First-principles data

crystal  space group  case  theory  remark  result  observed
MgLiN  P42/mmc  -  DD-PBE0  -  calculated direct gap E_g,dir 2.084 eV  MgLiN (alloy, Fm-3m): band gap = 3.2 eV (photoacoustic spectroscopy)
ordered Ge0.5Si4.5C  Pmm2, orthorhombic  -  HSE06  doubtful  calculated direct gap E_g,dir 0.216 eV  -
HP1-SiS2  P21/c  +2.4% uniaxial strain along [010], other dimensions held  N12-SX  -  calculated direct gap E_g,dir 4.667 eV  -
zinc-blende GaAs  F-43m  +2.4% uniaxial strain along [111]  N12-SX  -  calculated direct gap E_g,dir 1.202 eV; energy relative to the unstrained structure 7.331 meV per atom; applied uniaxial stress (σ > 0 for tension) 3.115 GPa  unstrained GaAs (zincblende, F-43m): band gap = 1.43 eV
SrBi2O4  C2/m  +2% uniaxial strain along [001]  RS-DDH+SOC  -  calculated direct gap E_g,dir 4.193 eV  -
CdBeSeTe  Pmm2, orthorhombic  uniaxial [001] strain of +1.5%  HSE06  -  calculated direct gap E_g,dir 1.779 eV  -
ordered PbSe0.5S0.25Te0.25  Cm, monoclinic  uniaxial [001] strain of +1%  HISS+SOC  doubtful: the k-points may have missed a band edge, or a crossing of bands  calculated direct gap E_g,dir 0.748 eV  -
AsSI  P21/m  on the lattice of AsSBr  HSE06+D3  -  calculated direct gap E_g,dir 1.984 eV  -
ordered Ba0.8Ca0.2Te  R-3m, rhombohedral  -  TASK  -  calculated direct gap E_g,dir 3.380 eV  -
Pb3GeSSe3  Cm  on the lattice of Pb3SnSSe3  HSE06  -  calculated direct gap E_g,dir 1.090 eV  -
AgGaSiSe4  I-4  -  HSE06  -  calculated direct gap E_g,dir 2.905 eV  -
MgCaS2  R-3m, rhombohedral  -  HSE06  -  calculated direct gap E_g,dir 4.696 eV  -